Simulation summary

| formula | space group | case | lab value | theory | remark | result |
|---|---|---|---|---|---|---|
| Cu₂NI | C2 | (100) surface, d_slab = 7.0 Å | - | RPBE | - | density of electronic states g(E) within roughly 0.2 eV on either side of the Fermi level 0.630 states/eV per atom |
| K₂Mg₃Ga₃ | R3m | neutral vacancy on the magnesium sublattice (next to 4 Ga, 4 K and 6 Mg), 32-atom simulation cell | - | PBEsol | - | average outward breathing displacement of the defect's nearest neighbours 0.013 Å; largest displacement of a host atom 0.508 Å |
| BiSb₃Te₆ | Pm | - | - | LDA | doubtful: it includes the strain energy of another functional's geometry | enthalpy of formation -0.1 eV per atom |
| CdHfCl6 | R3 | - | - | PBE+D3(BJ) | - | bulk elastic modulus 13 GPa |
| PtPdGeSi | Pmn2₁ | - | - | MACE-MPA-0 (machine-learned potential) | without LO-TO splitting | maximum zone-center phonon frequency (no LO-TO splitting) 340 cm-1 |
| GeBiSb₃Te₇ | P3m1 | - | - | PBEsol0 | - | calculated maximum bandgap in the neighbourhood of the Fermi energy 1.231 eV; calculated HOMO-LUMO energy gap ΔEHL 1.231 eV |
| lanthanum hexaboride | Pm3̄m | neutral interstitial hydrogen, La-rich environment, 28 atoms per supercell | - | PBE+D3(BJ) | doubtful: it includes the strain energy of another functional's geometry | formation enthalpy 1.2 eV |
| Mo4Se5S3 | - | sheet | - | PBE | doubtful | valence band maximum below the vacuum level 5.4 eV |
| ordered Nb₀.₂₅Ta₀.₇₅O₂ | P2/m | - | - | SevenNet-0 (machine-learned potential) | - | volume per atom 12 Å^3/atom |
| CuAl2S4 | R3m | - | - | PBE+D3(BJ) | - | density of electronic states g(E) within roughly 0.2 eV on either side of the Fermi level 0.239 states/eV per atom |
| Ag2AlGaAs2I2 | C2 | (100) surface, 9.2 Å film | - | PBEsol+D3 | - | valence band maximum below the vacuum level 4.7 eV |
| GeBi₂Te₄ | - | neutral antisite bismuth on the tellurium sublattice (6-fold site) in a sheet, +1% in-plane biaxial strain, 28-atom supercell | - | PBEsol | - | calculated maximum bandgap in the neighbourhood of the Fermi energy 0.572 eV; calculated HOMO-LUMO energy gap ΔEHL 0.000 eV |
| ordered SnS₀.₅Se₁.₅ | Pc | atomically thin sheet, 2L | - | TPSS | - | directional harmonic mean hole mass ⟨1/mh*⟩⁻¹ 0.389 m0 |
| AlGa₅N₆ | P31m | - | - | MACE-MPA-0+D3(BJ) (machine-learned potential) | - | volume per atom 11 Å^3/atom |
| MgCd2Te3 | P3m1 | Sb substituting for Te (next to 4 Cd), 1 in 12 | - | PBE | doubtful: the moment doesn't fit the electron count, so bands are partly filled on this k-mesh | total spin moment ms of the cell 0.555 μB; maximum atom-resolved spin moment 0.108 μB |
| PbMg5Te2Se4 | Cm | - | - | PBEsol | - | volume per atom 30 Å^3/atom |
| L21 VMn₂Al | - | (110) surface, d_slab = 8.1 Å | - | r²SCAN | doubtful | work function φ 4.9 eV |
| WO3 | Cmcm | F substituting for O (next to 2 W), 16.7% F | WO3 (P21/c): band gap 2.8 eV (n-type) | PBE | - | calculated maximum bandgap in the neighbourhood of the Fermi energy 0.863 eV; calculated HOMO-LUMO energy gap ΔEHL 0.000 eV |
| W₂Mo₃S₃Se₇ | Cm | atomically thin sheet, 2L | - | r²SCANh | doubtful | valence band maximum below the vacuum level 5.7 eV |
| Zn₃PbSn₂P₆ | P4̄m2 | sulfur dopant on a phosphorus site (site 2 of 3), 1-in-12 replacement | - | PBE+D3(BJ) | doubtful: it includes the strain energy of another functional's geometry | ΔE_sub -0.3 eV |
| BiSbRuFeO₆ | R3 | - | - | MACE-MPA-0 (machine-learned potential) | - | elastic tensor component C44 35.48 GPa; highest Γ-point phonon frequency of the simulation cell 559.0 cm-1; energy relative to the composition-weighted average of Bi₂RuFeO₆ and Sb₂RuFeO₆ in their R3 forms -3.980 meV per atom |
| BeTe | F-43m | (110) surface, 13.9 Å film | bulk BeTe (zinc blende, F-43m): smallest direct gap 4.1 eV (300 K, optical reflection) | PBE | - | calculated direct gap Eg,dir 2.158 eV |
| Mo₃ReTe₈ | Pmm2 | neutral vacancy on the tellurium sublattice (site 4 of 4), 24-atom simulation cell | - | r²SCAN+rVV10 | - | average outward breathing displacement of the defect's nearest neighbours -0.076 Å; largest displacement of a host atom 0.119 Å |
| barium yttrium tantalate | Fm3̄m | (110) surface, d_slab = 11.9 Å | bulk Ba2YTaO6 (Fm-3m): band gap 4.6 eV (powder, diffuse reflectance) | PBEsol | - | calculated E_gap 2.5 eV |